Calculated properties

1. In₄Pd₂Sc₃ [P6̄]: GGA-PBEsol density of states within about 0.2 eV of the Fermi level 0.372 states/eV per atom, shear modulus (Hill average) 51.65 GPa, Young's modulus (Hill average) 131.2 GPa, elastic constant C11 168.5 GPa, elastic constant C12 62.80 GPa, elastic constant C13 71.87 GPa
2. Cd2CuC10N4O8H14Cl4 [P-1]: r²SCAN magnetic moment 0.02 μB/atom
3. CrTi2MoN4 [R3m]: OFR2 (remark: doubtful: it includes the strain energy of another functional's geometry) formation energy -1.25 eV/atom
4. BaO₆PbTe [P312]: LDA (remark: doubtful: it includes the strain energy of another functional's geometry) formation energy -1.83 eV/atom
5. C₄H₁₂F₄O₂Te₂Pb₂ [P1̄], at 4.5 GPa: r2SCAN+rVV10 electron effective mass 0.75 m_e
6. Ag₂SeTe₂ [C2/m]: r²SCAN shortest distance from Te to its first shell of neighbours 2.690 Å, longest distance from Te to its first shell of neighbours 2.883 Å
7. tantalum monoarsenide [I4₁md], -1% uniaxial strain along [100]: LDA calculated band gap 0.00 eV
8. BaMg2Cd3 [P4/mmm]: GGA-PBEsol formation energy -0.17 eV/atom
9. Y3CuSnSe7 [P63]: HSE06 calculated smallest direct gap 2.003 eV
10. PbGa2 [I4/mmm]: LDA (remark: doubtful) mean Fermi velocity 12.36 10⁵ m/s
11. C₃HfSiTi₃ [R3m], -0.5% uniaxial strain along [0001]: HSE06 calculated band gap 0.00 eV
12. AlCu₆Ti [Pmm2]: r²SCAN reflectance at 589 nm 54.48 %, refractive index at 589 nm 3.380, extinction coefficient at 589 nm 3.243, refractive index at 193 nm 1.242, extinction coefficient at 193 nm 2.099
13. Pt₄Rh₃ [Immm]: TM density of states within about 0.2 eV of the Fermi level 1.791 states/eV per atom
14. Hg2SnSiP4 [Aem2]: evGW0@r2SCAN calculated band gap 0.58 eV
15. ScHf2Fe9 [R-3m], -4.5% uniaxial strain along [0001]: PET-OMat-S (machine-learned potential) volume 13.2 Å³/atom
16. Mg₆SeTe₅ [C2/m], -3.6% uniaxial strain along [010], other dimensions held: TASK electron effective mass 0.28 m_e
17. Be₂Cd₃Se₄Te [R3m]: BEEF-vdW formation energy -0.46 eV/atom
18. C₂₆H₈Br₂F₁₄N₂O₄ [P1̄]: r2SCAN+D3(BJ) lattice constant a 5.267 Å, density 2.191 g/cm³, mean distance to the nearest neighbour 1.288 Å
19. CuNbO₃ [C2/m], +0.5% uniaxial strain along [001]: r²SCAN lattice constant a 9.528 Å, lattice constant b 8.533 Å, lattice constant c 6.783 Å, density 4.925 g/cm³, mean distance to the nearest neighbour 1.843 Å, shortest distance from Cu to its first shell of neighbours 1.799 Å [experiment: CuNbO3 (C2/m): a = 9.499, b = 8.439, c = 6.768 Å (powder X-ray diffraction, on the paper's own axes)]
20. C8H6I2N2 [Pca21]: PET-MAD-S 1.6+D3(BJ) (machine-learned potential) lowest optical phonon at the zone centre (negative if imaginary) 14.12 cm⁻¹
21. Al₂Co₂IrMn₂Ni [Imma]: GGA-PBEsol magnetic moment 1.10 μB/atom
22. Bi₂Ge₂Se₅, sheet, +1% biaxial strain in its plane: sX-LDA (remark: doubtful: the cell may not be fully relaxed) calculated smallest direct gap 1.029 eV
23. Ag₅Al₄Mg [P4/mmm], on the lattice of MgPd5Al4: SevenNet-0 (machine-learned potential) elastic constant C11 152.3 GPa, elastic constant C12 149.4 GPa, elastic constant C13 155.1 GPa, elastic constant C33 144.3 GPa, elastic constant C44 33.61 GPa
24. K3SbO4 [P-43n]: r²SCAN volume 20.6 Å³/atom
25. As₂Ba₂Ca₂O [I4/mmm]: HSE06 (remark: doubtful: it includes the strain energy of another functional's geometry) formation energy -1.86 eV/atom
26. LuN₃W [C2/m]: r²SCAN hole mass (harmonic mean over directions) 1.956 m_e
27. GaNi₉Sc₂ [P4/mmm], -1.2% biaxial strain in the (001) plane: r²SCAN magnetic moment 0.18 μB/atom
28. CsCl-type cobalt monosilicide, -4.5% biaxial strain in the (001) plane: r2SCAN-L magnetic moment 0.25 μB/atom
29. AlMo₄Ti [C2/m]: r²SCAN volume 15.6 Å³/atom
30. Fe₄PtZr₅ [P4/mmm], spins ferromagnetic: GGA-PBEsol magnetic moment 0.14 μB/atom
31. AsMg₂N₃ [Cmc2₁], +2.25% shear strain between [100] and [001]: HSE06 calculated band gap 4.14 eV
32. CClN [I4mm], at 3 GPa: LDA volume 17.1 Å³/atom [experiment: CClN (Pmmn) at ambient pressure: volume = 21.63 Å³/atom (diffraction)]